BaMgOPo (P63mc) by r2SCAN → average volume per atom 29 Å^3/atom
VMoAs2 (P-3m1) by PBEsol → average volume per atom 15 Å^3/atom
Zn2Sn2SSe2Te (Pmm2) by PBEsol → average volume per atom 23 Å^3/atom
LaRh2Si2N (I4/mmm) by HISS → average volume per atom 16 Å^3/atom
SrPd2As2 (Fmmm) by LDA → average volume per atom 19 Å^3/atom
Mg2Pb2Se3Te (Cm) by r2SCAN → average volume per atom 27 Å^3/atom
AgGaSTe (Cc) by OFR2 → average volume per atom 25 Å^3/atom
MgSnBr6 (R-3) by LDA → average volume per atom 27 Å^3/atom
In2Ga2NSb3 (Pmm2) by rMS-RPBEl → average volume per atom 27 Å^3/atom
AuGaI4 (I-4) by r2SCAN → average volume per atom 40 Å^3/atom
mercury sulfide (HgS) (P63mc) by PET-OMat-S (machine-learned potential) → average volume per atom 27 Å^3/atom; vs lab value: HgS (F-43m): volume 25.05 Å³/atom (diffraction)
ZrNbV4 (F-43m) by HSE12s → average volume per atom 15 Å^3/atom
KCu4P3 (R-3m) by PBEsol → average volume per atom 17 Å^3/atom
Mg6HfO8 (Fm-3m) by HISS → average volume per atom 10 Å^3/atom
tetragonal lanthanum vanadate by vdW-DF-cx → average volume per atom 15 Å^3/atom; vs lab value: LaVO4 (P21/c): volume 13.91 Å³/atom (diffraction)
AgTeF6 (Fm-3m) by optB88-vdW → average volume per atom 20 Å^3/atom
Rb3SeO4H (P-43m) by r2SCAN → average volume per atom 22 Å^3/atom
dizirconium silicide (Zr2Si) (I4/mcm) by TM → average volume per atom 19 Å^3/atom; vs lab value: volume 19.39 Å³/atom (diffraction)
YInSc2Te2 (P4mm) by TM → average volume per atom 26 Å^3/atom
BSe (R-3m), at 1 GPa by HSE06+D3(BJ) → average volume per atom 15 Å^3/atom
α-cadmium diphosphide, -0.5% uniaxial strain along [010] by PBEsol+D3(BJ) → average volume per atom 22 Å^3/atom; vs lab value: unstrained CdP2 (Pna21): volume 23.07 Å³/atom (diffraction)
In3As2N (Cmc21) by PBEsol → average volume per atom 23 Å^3/atom
HfTa2C3 (Immm) by r2SCAN → average volume per atom 11 Å^3/atom
CaRu2GeAs (I4mm), +1% biaxial strain in the (100) plane by r2SCAN → average volume per atom 18 Å^3/atom